Formula, Space group, Case, Functional, Remark, Result, observed
orthorhombic copper chromium niobium oxide CuCrNbO4, "C222_1, no. 20", -, PBE+U, -, net moment 0.00 μB/atom, -
trigonal ScGeBi3Se7, "P3m1, no. 156", -, rev-vdW-DF2, -, volume 26.9 Å³/atom, -
tetragonal lead tin titanium oxide Pb2SnTiO6, "P4mm, no. 99", -, PBE, -, mean electron mass 0.46 m_e, -
orthorhombic TaNbMo2Al12 intermetallic, "Pmmm, no. 47", -, LAK, -, calculated band gap 0.00 eV, -
tetragonal CdF2 (cadmium difluoride), "P4_2/mnm, no. 136", -2.4% biaxial strain in the (001) plane, PET-MAD-S 1.6 (machine-learned potential), -, volume 14.9 Å³/atom, unstrained CdF2 (Fm-3m): volume = 13.03 Å³/atom (diffraction)
orthorhombic tantalum tungsten oxide Ta3WO8, "Cmmm, no. 65", -, PET-OMat-S (machine-learned potential), -, bulk modulus 219 GPa, -
HfZrO4, P21/c, +3.38% shear strain between [001] and [010], SevenNet-l3i5 (machine-learned potential), -, energy relative to the unstrained cell 7.483 meV/atom; shear stress 5.441 GPa, -
HfZr3O8, Pmm2, +3% biaxial strain in the (001) plane, PBE, -, "mean in-plane stress, positive in tension 14.77 GPa", -
anatase titanium(IV) oxide, -, -2% biaxial strain in the (001) plane, Buckingham (force field), -, volume 11.1 Å³/atom, "unstrained TiO2 (I41/amd): volume = 11.37 Å³/atom (298 K, diffraction)"
hexagonal Y5Si3C, "P6_3/mcm, no. 193", "+3.6% uniaxial strain along [1-100], other dimensions held", PBE, -, "energy relative to the unstrained cell 12.74 meV/atom; uniaxial stress, positive in tension 5.006 GPa", -
1T-TiSe2, P-3m1, -, LDA, doubtful: it includes the strain energy of another functional's geometry, energy of formation -1.16 eV/atom, -
Al5GaP6, P31m, +0.8% biaxial strain in the (0001) plane, PBE, -, volume 21.1 Å³/atom, -